Simulation summary

Crystal  Symmetry  System  Method  Remark  Highest-frequency Γ mode without LO–TO splitting [cm-1]  experiment
TaSi4C5  #156  -  PET-OMat-S (machine-learned potential)  without LO-TO splitting  850  -
Mn2CoO3  #164  -  SevenNet-0 (machine-learned potential)  without LO-TO splitting  426  -
rock-salt VC  Fm-3m  at 3 GPa  GFN1-xTB (tight binding)  without LO-TO splitting  445  -
LiSbSe2  #156  -  PBEsol  without LO-TO splitting  220  -
CdCuSn2O6  #146  -  MACE-MPA-0 (machine-learned potential)  without LO-TO splitting  552  -
AuTlTe2  #119  under biaxial strain of -2.25% in the (001) plane  PBEsol+D4  without LO-TO splitting  145  -
diamond-cubic Ge  Fd-3m  -  LDA  without LO-TO splitting  290  highest zone-centre phonon 300.5 cm⁻¹ (diamond cubic, 300 K, micro-Raman spectroscopy)
PbZn5S2Se4  #8  -  MACE-MPA-0 (machine-learned potential)  without LO-TO splitting  279  -
ordered Hf0.5Zr0.5SiO4  #21  -1% [100] uniaxial strain  PBE  without LO-TO splitting  870  unstrained Hf0.5Zr0.5SiO4 (alloy, I41/amd): highest zone-centre phonon 1014 cm⁻¹ (Raman spectroscopy)
ordered Hf0.25Zr0.75S2  #115  -  MACE-MPA-0 (machine-learned potential)  without LO-TO splitting  329  -
LiAg3Cl2Br2  #99  -  PBE  without LO-TO splitting  264  -
CuPt-ordered GaAlAs2  R3m  -  LDA  without LO-TO splitting  365  -
Cd2AsCl  #160  -  WC  without LO-TO splitting  211  -
Rb3As5O9  P31m  -  MACE-MPA-0 (machine-learned potential)  without LO-TO splitting  802  -
HgMgO2  R3m  -  PBEsol  without LO-TO splitting  569  -
ordered YPd4Ga0.5Al0.5  #65  -  PET-OMat-S (machine-learned potential)  without LO-TO splitting  339  -